DFT results

Sc2CuAlO5 (space group P3m1); r2SCAN+rVV10; mean atomic volume 11.4 Å³ per atom
Ba2Mg6PbSi2 (space group Cm); r2SCAN meta-GGA; electronic DOS in a window of about ±0.4 eV centered on the Fermi energy 0.352 states/eV per atom
TiMnCo4Si2 (space group P4/nmm); GGA-PBEsol; electronic DOS in a window of about ±0.4 eV centered on the Fermi energy 0.504 states/eV per atom; spin polarisation near the Fermi level 18.61 %; highest spin moment of any atom 3.029 μ_B
InAl5As5Sb (space group Cm); MACE-MPA-0 (machine-learned potential) (remark: without LO-TO splitting); highest-frequency Γ mode without LO–TO splitting 345 cm⁻¹
BaSrNiSbO6 (space group F-43m); PBEsol+DMFT; largest local d moment surviving at long times in the paramagnet 0.673 μ_B; largest instantaneous d-shell magnetic moment 1.389 μ_B; QP mass enhancement 2.443
TaNi2P2 (space group P-3m1); HSE06 hybrid DFT (remark: doubtful: it includes the strain energy of another functional's geometry); formation energy -0.71 eV atom⁻¹
HfCr2N (space group Cmmm); SevenNet-l3i5 (machine-learned potential) (remark: doubtful: the cell is unstable against strain in DFT); bulk modulus B 188 GPa
Cd4MnPd5 (space group P4/mmm); MS-B86bl (remark: not the ground state; doubtful: it includes the strain energy of another functional's geometry); formation energy -0.40 eV atom⁻¹
NdOI (space group P4/nmm); mBEEF; net magnetization 1.00 Bohr magnetons per atom
C2H5N7O4 (space group P21/c), pressure: 1 GPa; CHGNet 0.3.0+D3(BJ) (machine-learned potential) (remark: doubtful: it relaxed to a cell whose proportions differ from the given one's by over 8%); lowest optical phonon frequency at Γ (imaginary shown as negative) 22.59 cm⁻¹
Zn2LaSi2 (space group P4/mmm); AM05; mean atomic volume 18.1 Å³ per atom
LiGaMn2O6 (space group R3), NSP calculation; LDA+U (remark: doubtful: it includes the strain energy of another functional's geometry); E − E_FM (FM-initialized reference) 2727 meV per Mn atom
RbCuAg2Se2 (space group C2/m); HSE06 hybrid DFT; average of the 2 shortest interatomic distances from the Cu site 2.285 angstrom
BiSBr (bismuth thiobromide) (space group Pnma), with the lattice vectors of BiSI; r2SCAN+D4; computed energy band gap 2.31 eV; vs observed: unstrained BiSBr (Pnma): optical gap 1.96 eV (optical absorption)
Nb (space group Im-3m), -3% uniaxial strain along [001]; BEEF-vdW; mean atomic volume 18.1 Å³ per atom; vs observed: unstrained Nb (Im-3m): volume 18.56 Å³/atom (diffraction)
Sc3Y2Ga2N7 (space group R3m); HSE06 hybrid DFT; crystallographic density D_x 5.603 g/cm^3; average distance from each atom to its closest neighbor 2.245 angstrom; a 3.225 angstrom; c-axis lattice parameter 54.30 angstrom; average of the 6 shortest interatomic distances from the Y site 2.354 angstrom